Computed values

crystal & symmetry & system & method & remark & result & observed \\
\hline
B20 CoSi & P213 & (001) surface, 13.3 Å film & DFT-LDA & - & calculated band gap 0.00 eV & - \\
Pb3Si2C & I-4m2 & neutral Pb-on-Si antisite, 30-atom cell, from the pure elements & MACE-MPA-0 (machine-learned potential) & - & formation energy 0.13 eV & - \\
Ta3MoWC5 & Imm2 & - & r²SCAN & doubtful: the cell and its end members may not have kept one structure & energy of mixing from Ta3Mo2C5 and Ta3W2C5 in the Immm structure -1.502 meV/atom & - \\
SnSiO$_4$ (010) & Cmmm, orthorhombic & 12.9-Å-thick slab & HSE & - & ionization potential 8.38 eV & - \\
portlandite (CaH$_2$O$_2$) & - & freestanding sheet, 2 monolayers & PBE+D3(BJ) & - & height between the outermost atoms 9.020 Å; mean spacing of the layers 4.785 Å & - \\
PtTe (platinum telluride) & R$\bar{3}$m, rhombohedral & (11$\bar{2}$0) surface plane, 7.9-Å-thick slab & DFT-LDA & - & work function 5.08 eV & - \\
Ru-Al compound Ru$_2$Al$_3$ & I4/mmm, tetragonal & - & GGA-PBE & - & lattice constant a 3.101 Å; lattice constant c 14.36 Å & - \\
Zr$_3$WO$_8$ (zirconium tungsten oxide) & P1, triclinic & - & vdW-DF-cx & doubtful: it includes the strain energy of another functional's geometry & formation energy -3.18 eV per atom & - \\
In5AlAs2P4 & Pmm2 & - & r²SCAN & - & density 4.725 g/cm³; mean distance to the nearest neighbour 2.505 Å; lattice constant a 4.173 Å; lattice constant b 12.51 Å; lattice constant c 5.890 Å; mean distance from P to its 4 nearest neighbours 2.534 Å & - \\
TiMoN$_2$ (titanium molybdenum nitride) & P$\bar{6}$m2, hexagonal & (11$\bar{2}$0) surface plane, 5.7-Å-thick slab & DFT-LDA & - & density of states within about 0.2 eV of the Fermi level 0.710 states/eV per atom & - \\
Zr$_4$CN & Cmmm, orthorhombic & - & GGA-PBEsol & - & volume 16.2 Å³ per atom & - \\
Mg$_2$SnSiN$_4$ & I$\bar{4}$, tetragonal & Bi$_{\mathrm{Mg}}$ (site 2 of 2), substitution level 1/8 & GGA-PBE & - & calculated gap between filled and empty levels 0.000 eV & - \\
chalcopyrite Ga$_2$PAs (110) & - & 5.9-Å-thick slab & r²SCAN & - & ionization potential 5.39 eV & - \\
HfZrN$_2$ (hafnium zirconium nitride) & P4/mmm, tetragonal & (110) surface plane, 6.9-Å-thick slab & GGA-PBE & - & surface energy 1.40 J/m² & - \\
PbGeCSi & R3m & - & PET-OMat-S (machine-learned potential) & - & shear modulus (Hill average) 36.86 GPa; Young's modulus (Hill average) 94.22 GPa; elastic constant C11 140.7 GPa; elastic constant C12 46.73 GPa; elastic constant C13 28.50 GPa; elastic constant C33 148.3 GPa & - \\
Bi-Cu compound BiCu & P6$_3$/mmc, hexagonal & (11$\bar{2}$0) surface plane, 4.4-Å-thick slab & r²SCAN & - & density of states within about 0.2 eV of the Fermi level 0.330 states/eV per atom & - \\
Si$_2$SeS$_3$ & C2, monoclinic & - & PBE+D3 & - & hole mass (harmonic mean over directions) 1.111 m_e & - \\
Si4C3Ge & Pmm2 & - & rev-vdW-DF2 & - & density of states within about 0.4 eV of the Fermi level 0.106 states/eV per atom & - \\
LuTiSi (lutetium titanium silicide) & P4/nmm, tetragonal & neutral O$_{\mathrm{i}}$, 24-site supercell & r²SCAN & - & largest shift of a host atom 0.234 Å & - \\
ferroelectric LiNbO3 & R3c & (11-20) surface, 5.1 Å film & HSE06@PBE & - & ionization potential 7.79 eV & - \\
SnSe$_2$ (tin selenide) & Fd$\bar{3}$m, cubic & - & PBE+D3(BJ) & - & bulk modulus 36 GPa & - \\
Nb$_2$C (niobium carbide) & - & (10$\bar{1}$0)-oriented film, approx. thickness 8 Å, Ta instead of the outermost Nb & DFT-LDA & - & calculated band gap 0.00 eV & - \\
1T-TiSe$_2$ & - & Sb$_{\mathrm{Se}}$, substitution level 1/18 & PBE+D3(BJ) & - & density of states within about 0.4 eV of the Fermi level 0.398 states/eV per atom & - \\
rock-salt ScN & - & - & r²SCAN & - & calculated band gap 0.32 eV & band gap 1.2 eV (rock salt, ARPES) \\
Sr$_2$BrCl$_2$I & P$\bar{6}$m2, hexagonal & - & DFT-LDA & - & hole mass (harmonic mean over directions) 1.780 m_e; highest zone-centre vibration of the computed cell 208.7 cm⁻¹ & - \\
LiGaSe$_2$ (lithium gallium selenide) & I$\bar{4}$2d, tetragonal & (110) surface plane, 10.4-Å-thick slab & MACE-MPA-0 (machine-learned potential) & - & surface energy 0.38 J/m² & - \\
HfReS$_2$Te$_2$ (110) & Imm2, orthorhombic & 15.8-Å-thick slab & GGA-PBE & - & work function 4.68 eV & - \\
orthorhombic tridymite (SiO$_2$) & C222$_1$, orthorhombic & (110) surface plane, 13.2-Å-thick slab & TPSS & - & electron affinity 4.75 eV & SiO2 (phase not stated): electron affinity 0.9 eV \\
SbP$_2$ & P2$_1$/m, monoclinic & freestanding sheet, 2 monolayers & PBE+D3(BJ) & - & density of states within about 0.2 eV of the Fermi level 0.330 states/eV per atom & - \\
Hf$_4$CN$_2$ (100) & I$\bar{4}$m2, tetragonal & 6.8-Å-thick slab & GGA-PBEsol & - & surface energy 1.77 J/m² & - \\
Zr$_2$RuC (zirconium ruthenium carbide) & P6$_3$/mmc, hexagonal & neutral Ru$_{\mathrm{i}}$, 32-site supercell & WC & - & density of states within about 0.4 eV of the Fermi level 0.651 states/eV per atom & - \\
MgSiO$_3$ (100) & C2/m, monoclinic & 6.2-Å-thick slab & DFT-LDA & - & electron affinity 3.33 eV & - \\